Calculated properties

- CrFeLa2O6 [Fm-3m, cubic]: DFT-PBE (remark: not the ground state) calculated band-gap energy 0.00 eV
- In2Te3 (indium sesquitelluride) [Imm2, orthorhombic], +2% axial strain in the [001] direction: PW91 (remark: doubtful: the gap is so narrow that the bands may be crossed or inverted) calculated band-gap energy 0.08 eV; vs observed: unstrained In2Te3 (α, F-43m): band gap = 1.1 eV (298 K)
- SSeSn [P-3m1, trigonal]: optB88-vdW calculated band-gap energy 0.57 eV; vs observed: SSeSn (alloy, P-3m1): band gap = 1.59 eV (nanostructure, diffuse reflectance)
- CuHg2Zr [F-43m, cubic]: DFT-r2SCAN calculated band-gap energy 0.00 eV
- B2CoMn [Pmn2_1, orthorhombic], +1.6% strain along [100], no Poisson relaxation: DFT-PBE calculated band-gap energy 0.00 eV
- Cs2NO6P [Pm, monoclinic]: PBE0@PBE calculated band-gap energy 5.86 eV
- HfN2Ti [P4/mmm, tetragonal]: HSE03 calculated band-gap energy 0.00 eV
- Ge5Si4Sn [I-4, tetragonal], -0.5% axial strain in the [001] direction: DFT-r2SCAN calculated band-gap energy 0.74 eV
- CO6Ti2 [C222, orthorhombic]: DFT-PBE calculated band-gap energy 3.10 eV
- HfO5W [I4mm, tetragonal]: DFT (LDA) calculated band-gap energy 1.41 eV
- GeO4Zr [R-3m, rhombohedral]: r2SCANh calculated band-gap energy 2.78 eV
- CNb2Si [R-3m, rhombohedral], pressure: 15 GPa: DFT-PBE calculated band-gap energy 0.00 eV
- 4H-carborundum, (0001) plane strained biaxially by -3.6%, remaining dimensions unchanged: DFT-PBEsol calculated band-gap energy 1.83 eV; vs observed: unstrained SiC (4H, P63mc): band gap = 3.3 eV (indirect)
- AlInSb2 [Pmm2, orthorhombic]: DFT-PBE calculated band-gap energy 0.00 eV
- GeHfO8Ti2 [P422, tetragonal]: DFT-HSE06 calculated band-gap energy 1.66 eV
- AlAs4Ga3 [Pm, monoclinic]: HSE06@PBE calculated band-gap energy 1.44 eV; vs observed: Ga0.75Al0.25As (alloy, F-43m): band gap = 1.81 eV (film, 300 K, direct, reflectivity)